First-principles data

| compound | symmetry | case | functional | computed maximum gap around the Fermi energy [eV] | computed gap between the highest occupied and lowest unoccupied levels [eV] | observed |
|---|---|---|---|---|---|---|
| 2H-AgAlO$_2$ | - | substitutional cobalt impurity at the aluminum site (Co$_{\mathrm{Al}}$), 1/8 substitution | DD-RSH-CAM+SOC | 3.646 | 3.646 | undoped AgAlO2 (β, cristobalite type): band gap = 2.95 eV |
| GaS | Pnnm | substitutional phosphorus impurity at the sulfur site (P$_{\mathrm{S}}$), 1/16 substitution | mTASK | 2.530 | 0.000 | undoped GaS (beta polytype, hexagonal, P63/mmc): band gap = 2.59 eV (77 K) |
| chalcopyrite CdSnAs$_2$ | - | substitutional zirconium impurity at the tin site (Zr$_{\mathrm{Sn}}$), 1/8 substitution | HSE06 | 0.676 | 0.676 | undoped CdSnAs2 (chalcopyrite, I-42d): band gap = 0.26 eV (0 K) |
| InYAl$_2$N$_4$ | P3m1 | substitutional germanium impurity at the aluminum site (Ge$_{\mathrm{Al}}$) (site 1 of 2), +3% biaxial strain in the (0001) plane (indexed on the ordered cell), 1 in 8 | HSE06 | 1.889 | 0.000 | - |